HSE06@PBE gives B6P (R-3m) (+2.4% biaxial strain in the (0001) plane, other dimensions held) a calculated bandgap energy of 3.17 eV. When unstrained B6P (R-3m) is measured, the band gap is 3.3 eV (300 K, indirect).
DFT-PBEsol predicts that Ruddlesden-Popper Ba₂SnO₄ (uniaxial strain ∥ [001]: +1.6%, transverse dimensions constant) has a calculated bandgap energy of 2.65 eV.
PBE+SOC predicts that cubic LiI (-1% [001] uniaxial strain) has a calculated bandgap energy of 3.89 eV. Measurements on unstrained LiI (Fm-3m) find a band gap of 6.0 eV.
DFT (LDA) predicts that Heusler HfPd2Al (Fm-3m) (at 8 GPa) has a calculated bandgap energy of 0.00 eV. When HfPd2Al (L2_1, Fm-3m) at ambient pressure is measured, the band gap is 0 eV (a metal, no gap).
DFT (r2SCAN) predicts that RhGa3 (Pm-3m) (on the lattice of RhAl3) has a calculated bandgap energy of 0.00 eV.
HSE06@PBE predicts that fluorite-type HgF₂ has a calculated bandgap energy of 2.97 eV.
HSE06@PBE predicts that rutile MgF₂ (at a pressure of 4 GPa) has a calculated bandgap energy of 9.55 eV. As measured, MgF2 (P42/mnm) at ambient pressure has a band gap of 12.2 eV.
hybrid DFT (HSE06) predicts that Cd1 F2 (P4₂/mnm) has a calculated bandgap energy of 4.97 eV. When Cd1 F2 (Fm-3m) is measured, the band gap is 8.0 eV (approximate).
hybrid DFT (HSE06) gives zinc-blende CdTe (F-43m) (+2.25% biaxial strain in the (111) plane, other dimensions held) a calculated bandgap energy of 1.20 eV. When unstrained CdTe (zinc blende, F-43m) is measured, the band gap is 1.47 eV (298 K).
DFT-PBEsol predicts that α-Ti (at a pressure of 12 GPa) has a calculated bandgap energy of 0.00 eV. Measurements on Ti (P63/mmc) at ambient pressure find a band gap of 0 eV (a metal, no gap).
DFT (LDA) gives MgZnSe2 (P3m1) (-1% biaxial strain in the (0001) plane) a calculated bandgap energy of 1.49 eV.
DFT-PBEsol predicts that Nb1 Ni3 (I4/mmm) (cell parameters taken from NbGa₃) has a calculated bandgap energy of 0.00 eV.